| Compound | Symmetry | Case | Functional | Remark | Result | observed |
|---|---|---|---|---|---|---|
| ordered WS1.5Se0.5 | - | free-standing 2D crystal, +1% uniaxial strain along the shortest lattice vector | LDA | doubtful | EA 3.81 eV | - |
| NbMo5N6 | C2/m | - | r²SCAN | - | minimum distance from Mo to its nearest neighbors 2.154 angstrom; longest Mo bond length in the first coordination shell 2.226 angstrom | - |
| alpha-magnesium antimonide | - | - | PET-OMAD-S (machine-learned potential) | - | mean atomic volume 25.7 Å3/atom | volume = 26.18 Å³/atom (diffraction) |
| TiCu | P-6m2 | - | AM05 | - | formation energy from the elements 0.11 eV atom⁻¹ | TiCu (P4/nmm): formation enthalpy = -19.2 kJ/mol (powder, high-temperature calorimetry) |